Benchmark for LuSi2 (P6/mmm)

Lattice constant a: calculated: DFT (PBE) 4.085 Å | expt.: 3.745 Å (AlB2 type)
Lattice constant c: calculated: DFT (PBE) 3.782 Å | expt.: 4.05 Å (AlB2 type); 4.04 Å (diffraction)
Volume: calculated: r2SCAN meta-GGA 17.91 Å³/atom; MACE-MPA-0 (machine-learned potential) 17.58 Å³/atom; DFT (PBE) 18.21 Å³/atom; PBE+D3 17.71 Å³/atom; r²SCAN+rVV10 17.75 Å³/atom; PET-OMat-S (machine-learned potential) 18.25 Å³/atom | expt.: 16.44 Å³/atom (diffraction)